DFT results

Formula	Symmetry	System	Method	Volume [Å³ per atom]	experimental value
Nb3Hf4	I4/mmm, No. 139	-	HSE06	20.6	-
Cd2RbCsAs2	P4mm, No. 99	-	PBEsol	29.8	-
MgCdTeS	Pm	-	B1WC	28.2	-
rhombohedral Bi	R-3m	-	r²SCAN	36.7	volume = 35.07 Å³/atom (78 K, diffraction)
V2B3	Cmcm, No. 63	+1% biaxial strain parallel to (001)	r2SCAN+D3(BJ)	8.2	unstrained V2B3 (Cmcm): volume = 8.41 Å³/atom (diffraction)
PbSe	P63mc, No. 186	-	LDA	29.0	PbSe (Fm-3m): volume = 28.71 Å³/atom (diffraction)
CdSnSe2	Pmmn, No. 59	-	rVV10	29.5	-
CaAg3Ge	P4mm	-	r2SCAN+D3(BJ)-ATM	20.7	-
Sn7C	Pm, No. 6	-	optB88-vdW	30.6	-
Ti2C	P42/mnm	-	MACE-MPA-0 (machine-learned potential)	13.0	-
Sr3CaTa2O9	P-3m1	-	MACE-MPA-0+D3(BJ) (machine-learned potential)	14.2	-
BaCd2P2	I4/mmm, No. 139	-	PBEsol	23.8	-
AgSbO2	Pnma, No. 62	-	r²SCAN	16.9	-
NiVTi2	P4/mmm, No. 123	-	HSE06	14.0	-
ZnAgAu2	R-3m, No. 166	-	BEEF-vdW	17.9	-
CoSi	Immm, No. 71	-	MACE-MPA-0 (machine-learned potential)	11.3	-
W3Mo2Ta	P4/mmm, No. 123	-	HSE06	16.0	-
ordered Sc0.8Ga0.2N	I4/m, No. 87	-	HISS+SOC	10.9	-
Pt2B	P63/mmc, No. 194	-	LDA	12.3	-
argyrodite Li6PO5Cl	-	-	PBEsol	10.7	-
Cd2Sn2As2BiSb	C2, No. 5	under an applied pressure of 2 GPa	r²SCAN	30.9	-
RbNa2SbO4	I-42m	-	PBEsol	17.0	-
Al3Sc4	P6/mmm, No. 191	-	HSE06	20.4	-
TaInO4	P21/c, No. 14	-	SevenNet-0 (machine-learned potential)	12.6	TaInO4 (P2/c): volume = 11.98 Å³/atom (diffraction)
RhNiSi4	P4/mmm, No. 123	-	SG4	13.9	-
TiGe	Pnma, No. 62	-	HSE06	15.7	-
AgSbSe	Pnma, No. 62	-	PET-OMAD-S (machine-learned potential)	28.4	-
GaV4C2As	P-6m2, No. 187	-	PBEsol	11.6	-
BiZn2Pb2SbF2	P4mm, No. 99	-	PBEsol	21.7	-
PbNa2OTe	P4/mmm, No. 123	-	PBEsol	21.7	-
InNi2CuSb	P3m1, No. 156	-	PBEsol	15.6	-
CdAuCs2I	P4/nmm, No. 129	under an applied pressure of 2 GPa	HSE06	39.4	-